Computed values

DFT-r2SCAN predicts that Nb3FeCu in Fmmm has a density of states within about 0.2 eV of the Fermi level of 1.108 states/eV per atom.
r²SCAN+D3(BJ) predicts that triclinic SeS in P1, No. 1 (remark: doubtful: it relaxed to a cell whose proportions differ from the given one's by over 8%) has an electron effective mass of 0.94 electron masses.
SevenNet-0 (machine-learned potential) gives rhombohedral ScCuS2 in R-3m, No. 166 a volume of 22 Å³ per atom. In the lab, ScCuS2 (P3m1) shows a volume of 18.40 Å³/atom (diffraction).
DFT-PBEsol gives LiF2H in R-3m a lowest optical phonon at the zone centre (negative if imaginary) of 158.9 cm⁻¹, a mean electronic relative permittivity of 1.941, a long-wavelength refractive index (mean over directions) of 1.393 and a birefringence (extraordinary less ordinary index) of 0.099. In experiments on it, the refractive index is 1.319 (at 589 nm, middle principal value).
DFT-r2SCAN gives cubic HfCoCu4 in F-43m, No. 216 a magnetic moment of 0.2 μB per atom.
PET-OMat-S (machine-learned potential) gives hexagonal WTeO6 in P6/mmm, No. 191 ((11-20) biaxial strain, ε = -1.2%) a volume of 15 Å³ per atom.
DFT-HSE06 predicts that BaSrAl4O8 in P-31m has a calculated smallest direct gap of 6.205 eV.
DFT-PBEsol predicts that trigonal MgSnCl6 in P312, No. 149 has a bulk modulus of 35 GPa.
DFT-r2SCAN gives triclinic Pt7Ni4 in P-1, No. 2 (ε_biax = +2% in the (010) plane, all other strains zero) a calculated band gap of 0.0 eV.
WC predicts that hexagonal LaSH in P-6m2, No. 187 has an elastic constant C13 of 37.56 GPa, an elastic constant C33 of 169.3 GPa, an elastic constant C44 of 47.63 GPa, a Poisson's ratio (Hill average) of 0.241, a longitudinal speed of sound in a polycrystal of 5.453 km/s and a transverse speed of sound in a polycrystal of 3.183 km/s.
GFN1-xTB (tight binding) predicts that 4H-SiC in P6_3mc, No. 186 has an electron effective mass of 0.54 electron masses. In the lab, it shows an electron mass of 0.36 m_e (4H, 300 K).
DFT-PBEsol gives tetragonal Cd2SeTe in P-4m2, No. 115 a transverse speed of sound in a polycrystal of 1.590 km/s and an elastic Debye temperature of 169.3 K.
PBEsol+SOC predicts that tetragonal TiNiCo2 in P4/mmm, No. 123 has a density of states within about 0.2 eV of the Fermi level of 0.964 states/eV per atom, a largest spin moment on one atom of 0.873 μB and a largest orbital moment on one atom, in size of 0.048 μB.
DFT-HSE06 gives trigonal Au3Ag6Sn2Bi in P3m1, No. 156 (lattice parameters set to Ni3Ag6Sn2Bi values) a calculated band gap of 0.0 eV.
DFT-PBEsol gives orthorhombic NiAg5 in Cmmm, No. 65 a volume of 16 Å³ per atom.
DFT-r2SCAN predicts that Rb2WClI2Br3 in Fmm2 (-0.5% uniaxial strain along [100]) has a lattice constant a of 10.98 Å, a lattice constant b of 10.95 Å, a lattice constant c of 10.48 Å, a density of 4.662 g/cm³, a mean distance to the nearest neighbour of 2.820 Å and a shortest distance from Rb to its first shell of neighbours of 3.783 Å.
PBEsol+DMFT predicts that TiMnTe4 in C2/m (+0.8% biaxial strain in the (100) plane) has a largest lasting moment of a d shell in the paramagnet of 3.428 μB and a largest instantaneous moment of a d shell of 3.607 μB.
DFT-PBEsol gives orthorhombic Mn2NiPdAl4 in Pmmm, No. 47 a density of states within about 0.4 eV of the Fermi level of 0.527 states/eV per atom, a spin polarisation near the Fermi level of -32.19 % and a largest spin moment on one atom of 2.103 μB.
DFT-r2SCAN gives hexagonal La2GaAl2Ge in P-6m2, No. 187 a formation energy of -0.8 eV per atom.
rev-vdW-DF2 gives orthorhombic MoS3 in Pnma, No. 62 an electron effective mass of 1.08 electron masses.
SevenNet-0 (machine-learned potential) gives tetragonal FeIr8 in I4/mmm, No. 139 (ε_biax = +3% in the (001) plane, all other strains zero) an energy relative to the unstrained cell of 39.17 meV/atom and a mean in-plane stress, positive in tension of 13.10 GPa.
DFT-HSE06 gives Hf3TaSe7Te in P3m1 a density of states within about 0.4 eV of the Fermi level of 0.214 states/eV per atom.
GW (G0W0 from LDA) gives orthorhombic ScTaO4 in Cmmm, No. 65 a calculated smallest direct gap of 4.300 eV.
DFT-r2SCAN predicts that monoclinic CrInTe4 in P2/m, No. 10 (-4.5% uniaxial deformation along [010], cell otherwise fixed) has a density of states within about 0.4 eV of the Fermi level of 0.412 states/eV per atom and a largest spin moment on one atom of 2.678 μB.